First-principles data

Compound  Symmetry  System  measured  Functional  Calculated smallest direct gap [eV]
Cs2CuAlCl6  P-3m1, #164  -  -  PBEsol  2.220
Hf3TiS8  I-42m, #121  -  -  WC  0.633
Sc3In2N5  I4/mmm, #139  -  -  HSE03  1.494
InGaO3  Cm, #8  uniaxially strained by -0.8% along [001]  unstrained InGaO3 (β-Ga2O3 type, C2/m): band gap = 3.3 eV (approximate)  PBEsol  1.310
GaAlN2  P3m1  -2% biaxial strain in the (0001) plane  -  HSE06@PBE  3.944
aluminium sulphide  R-3c, #167  ε_biax = -3% in the (0001) plane  unstrained Al2S3 (α, P61): band gap = 4.1 eV (300 K)  PBE  2.429
yttrium niobate  Cmmm, #65  under an applied pressure of 7.5 GPa  YNbO4 (monoclinic fergusonite, C2/c) at ambient pressure: band gap = 4.56 eV (powder, 300 K, diffuse reflectance)  PBEsol  2.456
AsTaCl8  P2, #3  with the lattice vectors of SbTaCl8  -  PBE+D3(BJ)  2.445
Ba2SbTaO6  Fm-3m  at 10 GPa  -  r²SCAN  1.640
indium monotelluride  R3m, #160  -  InTe (tetragonal TlSe-type, I4/mcm): band gap = 0.4 eV (77 K, scanning tunnelling spectroscopy)  HSE06@PBE  0.656
Li2SbNbO6  R3, #146  -  -  revPBE  2.562
InGaAl2N4  Pm, #6  +1.5% axial strain along [100] at fixed cross-section  -  HSE06@PBE  2.716